Simulation summary

Compound, Space group, Case, Theory, Result, measured
Sb4Te3, R-3m, +1.2% uniaxial strain along [0001], SCAN+rVV10, V/N 31.5 Å³ per atom, "unstrained Sb4Te3 (R-3m): volume = 31.50 Å³/atom (293 K, diffraction)"
Ru3Al2B2, Cmmm, -, PBEsol, bulk elastic modulus 250 GPa, -
monoclinic Cr2MoMnO8, "Cm, no. 8", -, r2SCAN, theoretical density 4.554 g cm⁻³; average nearest-neighbor distance ⟨dNN⟩ 1.852 Å; a 12.10 Å; cell length b 3.829 Å; unit-cell edge length c 6.319 Å; β (conventional cell) 107.5 deg, -
1T-PtSe2, P-3m1, +1.8% shear strain between [1-100] and [11-20], rev-vdW-DF2, "near-Fermi-level density of states (DOS, window half-width ≈ 0.2 eV) 0.280 states/eV per atom; mean Fermi velocity ⟨vF⟩ 4.265 10⁵ m/s; strain energy Es 1.202 meV per atom; shearing stress (τ) 1.051 GPa", -
rhombohedral CaCdC2O6, "R-3, no. 148", -, DD-r2SCANH, computed direct band gap 8.524 eV, -
CuVF6, R-3, -, HSE06, computed band gap 1.01 eV, -
Co8Ga, I4/mmm, -, MACE-MPA-0 (machine-learned potential), ΔEf -0.04 eV/atom, -
Pt4NiAg, P4/mmm, spins ferromagnetic, BEEF-vdW, net magnetization 0.27 Bohr magnetons per atom, -